First-principles data

* 2H-YCuO2, at p = 3 GPa: GGA-PBE unit-cell edge length a 3.515 angstrom, c-axis length 11.40 angstrom, volumetric mass density 5.022 g cm⁻³, nearest-neighbor distance averaged over all atoms 1.935 angstrom, minimum first-shell coordination distance d_min of O 1.822 angstrom, maximum first-shell O–neighbour separation r_max 1.822 angstrom [measured: YCuO2 (P63/mmc) at ambient pressure: a = 3.522, c = 11.42 Å (powder)]
* tetragonal GeZrTi2O8 in I-4m2: GGA-PBEsol directionally averaged hole effective mass (harmonic mean) 1.789 m_e
* orthorhombic Ba2SrZrTi2O9 in Cmmm: MACE-MPA-0 (machine-learned potential) (remark: without LO-TO splitting) highest Γ-point phonon frequency 780 cm^-1
* tetragonal GaSbP2 in P-4m2: PBE+D3(BJ) electronic DOS in a window of about ±0.2 eV centered on the Fermi energy 0.487 states/eV per atom, avg. Fermi velocity vF 5.401 10⁵ m/s
* monoclinic As2Te3: LDA volume per atom 27.5 Å³ per atom [measured: volume = 28.25 Å³/atom (diffraction)]
* orthorhombic GeSi2O6 in C222, biaxial ε∥ = -1.2%, (001) plane: rigid-ion Morse (force field) strain energy Es 1.770 meV per atom, half-trace of the in-plane stress tensor (compression negative) -1.595 GPa
* beta-LiAl in Fd-3m: r²SCAN volume per atom 15.9 Å³ per atom
* InGa3O6 in Cm, at 6 GPa: LDA electron effective mass m* 0.22 m_e
* trigonal GaAl5N5As in P3m1: rVV10 volume per atom 13.1 Å³ per atom
* Ta2NbMoCo8 in P3m1: PET-OMat-S (machine-learned potential) formation energy per atom -0.14 eV atom⁻¹
* hexagonal BaVS3 in P63/mmc: r²SCAN electronic DOS in a window of about ±0.2 eV centered on the Fermi energy 0.423 states/eV per atom, spin polarization near EF 92.22 %, maximum local spin moment 1.127 μB
* HfMoTiN3 in Imm2: PET-OMat-S (machine-learned potential) lowest zone-centre optic mode frequency (negative when imaginary) -113.0 cm^-1